At the DFT-r2SCAN level, HfZrSi (Fmmm) shows an electrons per atom (filled shells, Hf 5d) of 3.1, a band centre from the Fermi level (filled shells, Hf 5d) of -1.58 eV, an electrons per atom (filled shells, Zr 4d) of 3.1, a band centre from the Fermi level (filled shells, Zr 4d) of -1.55 eV, an electrons per atom (filled shells, Si 3p) of 3.0 and a band centre from the Fermi level (filled shells, Si 3p) of -3.08 eV. According to DFT-r2SCAN, intermetallic Ti₃VIr (Pm3̄m) has a magnetic moment of 0.27 μB per atom. At the DFT-r2SCAN level, Sr5CaZn4 (P4/mmm) shows a mean Bader basin volume (Sr) of 24.0 Å³, a mean Bader basin volume (Ca) of 54.6 Å³ and a mean Bader basin volume (Zn) of 39.1 Å³. At the DFT-r2SCAN level, strontium gold silicide (SrAu₂Si₂) (I4/mmm) shows a volume of 20.6 Å³ per atom. Experimentally, it has a volume of 19.36 Å³/atom (diffraction).